Simulation summary

[r2SCAN meta-GGA] calcium aluminum oxide (CaAl2O4) in P63mc (remark: without LO-TO splitting): ω_max(Γ) = 1132 cm^-1
[r2SCAN+D4] HfO(SeO3) in Pnma (remark: without LO-TO splitting): ω_max(Γ) = 974 cm^-1
[HSE06 hybrid DFT] yttrium tungsten nitride (YWN3) in C2/c (remark: without LO-TO splitting): ω_max(Γ) = 1074 cm^-1
[r2SCANh] rubidium hafnium tantalum oxide (RbHf2TaO7) in Pnma (remark: without LO-TO splitting): ω_max(Γ) = 944 cm^-1
[r2SCAN+rVV10] Pb4PoTe3 in Pm-3m (remark: without LO-TO splitting): ω_max(Γ) = 75 cm^-1
[HSE06+D3] tungsten sulfide (WS2) in P63/mmc (remark: without LO-TO splitting): ω_max(Γ) = 471 cm^-1; vs expt.: highest zone-centre phonon = 438.3 cm⁻¹ (powder, 300 K, infrared reflectance)
[HSEsol] indium aluminum antimonide (In2AlSb3) in I-4m2 (remark: without LO-TO splitting): ω_max(Γ) = 318 cm^-1
[r2SCAN meta-GGA] grossite CaAl4O7 (remark: without LO-TO splitting): ω_max(Γ) = 945 cm^-1
[r2SCAN+rVV10] beryllium vanadium fluoride (BeVF4) in Cmcm (remark: without LO-TO splitting): ω_max(Γ) = 961 cm^-1
[r2SCAN meta-GGA] BaZn(BO3)F in P-6 (remark: without LO-TO splitting): ω_max(Γ) = 1252 cm^-1
[r2SCAN meta-GGA] Tl3InSb2Te2Se4 in C2/m (remark: without LO-TO splitting): ω_max(Γ) = 172 cm^-1
[r2SCAN+U] potassium iron oxide (KFeO2) in Pna21 (remark: without LO-TO splitting): ω_max(Γ) = 762 cm^-1
[r2SCAN meta-GGA] lithium vanadium oxide (LiVO3) in Pbcn (remark: without LO-TO splitting): ω_max(Γ) = 1047 cm^-1
[r2SCAN meta-GGA] samarium actinium beryllium oxide (SmAcBe2O5) in C2 (remark: without LO-TO splitting): ω_max(Γ) = 869 cm^-1
[HSEsol] GeSe in P63mc (remark: without LO-TO splitting): ω_max(Γ) = 292 cm^-1; vs expt.: GeSe (gamma, hexagonal layered, P63mc): highest zone-centre phonon = 269 cm⁻¹ (Raman spectroscopy)
[HSEsol] AuSi2P3 in Cmc21 (remark: without LO-TO splitting): ω_max(Γ) = 545 cm^-1
[r2SCANh] Li5Sc4WIr4AuSn5 in I-4 (remark: without LO-TO splitting): ω_max(Γ) = 405 cm^-1
[r2SCAN meta-GGA] SrAl2O(BO3)2 in P312 (remark: without LO-TO splitting): ω_max(Γ) = 1289 cm^-1
[r2SCAN+U] Cr4Ti5GeO18 in P-1 (remark: without LO-TO splitting): ω_max(Γ) = 794 cm^-1
[r2SCAN meta-GGA] HfSiOTe3 in Cmmm (remark: without LO-TO splitting): ω_max(Γ) = 791 cm^-1
[r2SCAN meta-GGA] vanadium tungsten oxide (V2W2O11) in P-1 (remark: without LO-TO splitting): ω_max(Γ) = 1076 cm^-1
[r2SCAN meta-GGA] Li4Al3Ge3Nb5O25 in P1 (remark: without LO-TO splitting): ω_max(Γ) = 1040 cm^-1
[r2SCAN+U] VO2F in Cmc21 (remark: without LO-TO splitting): ω_max(Γ) = 1115 cm^-1
[HSE06 hybrid DFT] BaWO3F2 in Ama2 (remark: without LO-TO splitting): ω_max(Γ) = 990 cm^-1